Simulation summary

formula & space group & case & measured & method & remark & result \\
\hline
gadolinium oxide (Gd2O3) & P6/mmm & - & Gd2O3 (Ia-3): volume 15.70 Å³/atom (diffraction) & MACE-MPA-0 (machine-learned potential) & - & mean atomic volume 19.9 A^3/atom \\
petedunnite (CaZnSi2O6) & C2/c & - & - & DFT-r2SCAN & - & orientationally averaged effective hole mass (harmonic average) 2.406 mₑ \\
AlYSi2O7 & C2 & - & - & DFT-r2SCAN & - & CBM effective mass 0.50 mₑ \\
MoW2NbSe8 & Pmm2 & +2% uniaxial strain along [001] & - & r²SCAN+rVV10 & - & theoretical band gap E_g 0.00 eV \\
germanium dioxide (GeO2) & Pccn & +4.5% biaxial strain in the (001) plane & unstrained GeO2 (rutile, P42/mnm): band gap 4.68 eV & HSE06@PBE & - & theoretical direct band gap 4.625 eV \\
W3TaSi3Ge & Pmm2 & -2.4% biaxial strain in the (100) plane & - & DFT-r2SCAN & - & theoretical band gap E_g 0.00 eV \\
gamma-silicon nitride & Fd-3m & - & - & WC & - & relative total energy (P63/m phase taken as zero) 31.22 meV/atom \\
AlBi2ScO6 & R3 & - & - & DFT-PBEsol & - & bulk modulus K 152 GPa \\
K2SbNbO6 & Pm & +4.5% shear strain between [100] and [010] & - & DFT-PBEsol & doubtful: it relaxed to a cell whose proportions differ from the given one's by over 8% & CBM effective mass 0.25 mₑ \\
lithium selenate (Li2SeO4) & Cmcm & - & - & HSE06@PBE & - & theoretical band gap E_g 5.56 eV \\
Cu4AgNi & Cm & - & - & DFT-PBE & - & mean atomic volume 12.8 A^3/atom \\
CrMo2Zr3N6 & P3m1 & - & - & PW91 & not the ground state & magnetic moment per atom 0.19 μB per atom \\
Mn3Li2SbO8 & P31c & - & - & PBE+U & - & max. atomic spin moment m_s 3.890 μB \\
aluminum antimonate (AlSbO4) & P3121 & - & - & DFT-r2SCAN & - & ρ 3.850 g/cm^3; nearest-neighbor distance averaged over all atoms 1.772 Å; a-axis length 5.191 Å; lattice constant c 11.79 Å; average nearest-neighbor distance at the 4-coordinate Sb site 1.870 Å \\
FeCo2Pd & P4mm & - & - & LDA (VWN) & - & magnetic moment per atom 1.60 μB per atom \\
ζ-Zn13Cr & - & - & - & DFT-PBEsol & - & theoretical band gap E_g 0.00 eV \\
FeHfLaKO6 & F-43m & - & - & PBE+U & - & density of states N(E) averaged over approximately E_F ± 0.2 eV 0.131 states/eV per atom; electron spin polarization in an energy window around E_F 100 %; max. atomic spin moment m_s 3.697 μB \\
NdLaO3 & P3m1 & - & - & SevenNet-0+D3(BJ) (machine-learned potential) & - & c44 56.73 GPa; ν (Hill average) 0.364; isotropic aggregate V_P 4.868 km/s; polycrystalline transverse sound velocity 2.249 km/s; Debye temperature from elastic wave velocities 300.6 K \\
WC-type niobium nitride & - & - & a = 2.94, c = 2.79 Å (diffraction); NbN (δ, cubic, B1 (rock-salt), Fm-3m): density 8.2 g/cm³ (directly measured density) & DFT-PBE & - & a-axis length 2.960 Å; lattice constant c 2.881 Å; ρ 8.123 g/cm^3; nearest-neighbor distance averaged over all atoms 2.235 Å; min. N–1NN distance 2.235 Å; longest N–neighbour distance in the first coordination sphere 2.235 Å \\
rock-salt strontium sulfide & - & at 3 GPa & SrS (Fm-3m) at ambient pressure: volume 27.14 Å³/atom (diffraction) & PET-OMat-S (machine-learned potential) & - & mean atomic volume 26.4 A^3/atom \\
Cu2BaO2 & I41/amd & -4.5% biaxial strain in the (100) plane, other dimensions held & - & LDA+U & - & orientationally averaged effective hole mass (harmonic average) 0.606 mₑ; strain-induced change in total energy 55.70 meV/atom; average in-plane normal stress (+ tensile, − compressive) -14.53 GPa \\
Be3HgS3Se & P3m1 & - & - & DFT-PBE & doubtful & mean electronic dielectric constant ε_∞ 6.500 \\
GaAlSe3 & C2/m & at 0.5 GPa & - & HSE06@PBE & - & theoretical band gap E_g 0.96 eV \\
Li3Fe3TeO8 & R-3m & - & - & DFT-PBEsol & - & mean atomic volume 10.3 A^3/atom \\
Co7Ni & Pmm2 & - & - & WC & - & magnetic moment per atom 1.48 μB per atom \\
InAuSTe & R3m & - & - & AM05 & - & theoretical band gap E_g 0.00 eV \\
HfSiC2 & P3m1 & - & - & DFT-r2SCAN & doubtful: it includes the strain energy of another functional's geometry & E_f -0.17 eV/atom \\
AlGaTeO6 & P-421m & - & - & DFT-PBE & - & theoretical direct band gap 1.295 eV \\
NdFeP3 & Pbcm & - & - & DFT-PBE & - & mean atomic volume 16.6 A^3/atom \\
NiFeSbBr & P3m1 & on the lattice of FeNiAsBr & - & DFT-PBEsol & - & density of states N(E) averaged over approximately E_F ± 0.2 eV 1.036 states/eV per atom; Fermi velocity averaged over the Fermi surface 2.005 10⁵ m/s; electron spin polarization in an energy window around E_F -44.51 %; max. atomic spin moment m_s 2.086 μB \\
GaAlN2 & P3m1 & - & - & vdW-DF2 & - & E_f -1.17 eV/atom \\
MnKRbF4 & I4mm & +3% biaxial strain in the (100) plane & - & DFT-PBE & - & CBM effective mass 0.52 mₑ \\